Simulation summary

HSE06 gives a (001) surface slab of Sr2SbBr (approx. thickness: 10 Å, orientation: {100} (parent cubic basis), substitution: Bi for outermost Sb) an ionization potential of 4.17 eV.
HSE06 predicts that Ca3SiO in Imma has a computed widest gap near the Fermi level of 0.581 eV and a computed gap between filled and empty levels of 0.581 eV. Experimentally, it has a band gap of 0.87 eV (powder, diffuse reflectance).
PET-OMat-S (machine-learned potential) predicts that the (100) surface of Au3Al2 in Pnma (film thickness 17.9 Å) has a surface energy of 1.03 J/m2.
r²SCAN gives Fe5Pt4Pd in P2/m (remark: without LO-TO splitting) a highest zone-center phonon of 252 cm-1.
HSE06 predicts that Li2SiS3 in Cmc21 has a hole mass (harmonic mean over directions) of 1.135 m_e.
r²SCAN+D3(BJ) predicts that a two-dimensional crystal of H3CdSI3 in P1 (4 layers thick) has an electron effective mass of 0.41 m_e.
MACE-MPA-0 (machine-learned potential) gives ordered Sc2CS0.5Se0.5 in P-6m2 an elastic constant C44 of 82.75 GPa, a Poisson's ratio (Hill average) of 0.223, a longitudinal speed of sound in a polycrystal of 7.673 km/s, a transverse speed of sound in a polycrystal of 4.584 km/s and an elastic Debye temperature of 601.3 K.
HSE06 predicts that Ti2NiPtAl10 in I4/mmm has a longitudinal speed of sound in a polycrystal of 6.569 km/s, a transverse speed of sound in a polycrystal of 3.566 km/s and an elastic Debye temperature of 472.5 K.
r²SCAN+D3(BJ) predicts that a neutral Se vacancy (site 2 of 4) in InBi4Se7 in P-3m1 (36-atom cell) has a density of states within about 0.4 eV of the Fermi level of 0.178 states/eV per atom.
HISS gives the (110) surface of inverse Heusler Fe2CoSi in F-43m (film thickness 7.8 Å) (remark: doubtful) a density of states within about 0.2 eV of the Fermi level of 0.206 states/eV per atom and a spin polarisation near the Fermi level of 38.50 %.
PBEsol+SOC gives a neutral Si vacancy in MgZrSi2O7 in C2 (33-atom host supercell) a net spin moment of the cell of 3.999 μB, a largest spin moment on one atom of 0.709 μB and a largest orbital moment on one atom, in size of 0.005 μB.
MS0 gives a neutral Sb vacancy (site 4 of 4) in In3AsSb2 in P3m1 (36-site supercell, all Δμ = 0 relative to the elemental phases) (remark: doubtful: it includes the strain energy of another functional's geometry) a formation energy of 2.38 eV.
HSE03 predicts that the (001) surface of Pd6CuAl2 in Fmmm (film thickness 18.2 Å) has a work function of 4.78 eV.
r²SCAN predicts that the (001) surface of Pd2AuCu2 in C2/m (film thickness 8.6 Å) has a work function of 4.61 eV.
LDA predicts that the (100) surface of Cs2MoOBr5 in I4mm (7.5 Å film) has an ionization potential of 5.43 eV.
v2-sregTM predicts that a Ni-for-Ti substitution in MgTi2O4 in Fd-3m (x_Ni = 25%) (remark: doubtful: a missing or small moment may come from starting with too little spin, or none) has a density of states within about 0.4 eV of the Fermi level of 0.496 states/eV per atom, a spin polarisation near the Fermi level of -14.60 % and a net spin moment of the cell of 1.861 μB.